DFT results

revTPSS run on α-dibismuth tritelluride finished: cell volume per atom = 34.9 Å3/atom [experiment: volume = 33.87 Å³/atom (diffraction)]
rVV10 run on CsCl-type PtSc finished: cell volume per atom = 18.4 Å3/atom [experiment: volume = 17.45 Å³/atom (diffraction)]
AM05 run on CePt (Cmcm) finished: cell volume per atom = 22.5 Å3/atom [experiment: volume = 23.78 Å³/atom (diffraction)]
MS2 run on Cs₂PdSe₈ (I4₁/acd) finished: cell volume per atom = 34.5 Å3/atom
r²SCANh run on Lu₅Sn₃ (P6₃/mcm) finished: cell volume per atom = 26.2 Å3/atom
r2SCAN run on perovskite lanthanum rhodium oxide finished: cell volume per atom = 12.5 Å3/atom [experiment: volume = 12.43 Å³/atom (294 K, diffraction)]
PET-OMat (a learned potential that was trained on PBE), at its own relaxed structure and not DFT's run on ZB indium monoarsenide finished: cell volume per atom = 29.7 Å3/atom [experiment: volume = 27.79 Å³/atom (diffraction)]
revPBE run on tetragonal scheelite bismuth vanadium tetraoxide finished: cell volume per atom = 13.4 Å3/atom [experiment: BiVO4 (Pbcn): volume = 13.44 Å³/atom (diffraction)]
PBE+D3 run on V2GeC (P63/mmc) finished: cell volume per atom = 11.5 Å3/atom
RPBE run on InBr3 (C2/m) finished: cell volume per atom = 43.0 Å3/atom [experiment: volume = 30.33 Å³/atom (diffraction)]
MS2 run on ferroelectric lithium metaniobate finished: cell volume per atom = 10.5 Å3/atom [experiment: volume = 10.63 Å³/atom (293 K, diffraction)]
HSE06+D3 run on hexagonal FeGe (P6/mmm) finished: cell volume per atom = 14.9 Å3/atom [experiment: FeGe (P213): volume = 12.89 Å³/atom (diffraction)]
LAK run on triclinic cupric tungstate finished: cell volume per atom = 11.5 Å3/atom [experiment: volume = 11.10 Å³/atom (diffraction)]
vdW-DF2 run on Zn2Mo3O8 (P63mc) finished: cell volume per atom = 11.9 Å3/atom [experiment: volume = 11.06 Å³/atom (293 K, diffraction)]
RPBE run on As₂Mn₂Sr (P3̄m1) finished: cell volume per atom = 23.6 Å3/atom
AM05 run on spinel cadmium thiochromite (Fd3̄m) finished: cell volume per atom = 18.8 Å3/atom [experiment: volume = 19.05 Å³/atom (diffraction)]
LDA run on monoclinic tungstia (P2₁/c) finished: cell volume per atom = 13.0 Å3/atom [experiment: volume = 13.24 Å³/atom (diffraction)]
rev-vdW-DF2 run on Na2MoO4 (Fd-3m) finished: cell volume per atom = 13.5 Å3/atom [experiment: volume = 13.50 Å³/atom (298 K, diffraction)]
SCAN run on CdCl2-type manganous chloride finished: cell volume per atom = 23.3 Å3/atom
BLYP run on B₃Ba₆S₁₂Sb (P2₁/c) (remark: it relaxed far from the starting structure) finished: cell volume per atom = 28.6 Å3/atom [experiment: volume = 25.59 Å³/atom (293 K, diffraction)]
vdW-DF-cx run on iridarsenite (iridium diarsenide) finished: cell volume per atom = 17.5 Å3/atom [experiment: volume = 17.34 Å³/atom (diffraction)]
PBE+D3 run on cubic scandium sesquioxide (Ia3̄) finished: cell volume per atom = 11.9 Å3/atom [experiment: volume = 11.92 Å³/atom (diffraction)]
MS2 run on xenotime terbium(III) phosphate finished: cell volume per atom = 12.0 Å3/atom [experiment: volume = 12.18 Å³/atom (diffraction)]
r²SCANh run on cubic potassium trifluoromanganate finished: cell volume per atom = 14.5 Å3/atom [experiment: volume = 14.65 Å³/atom (293 K, diffraction)]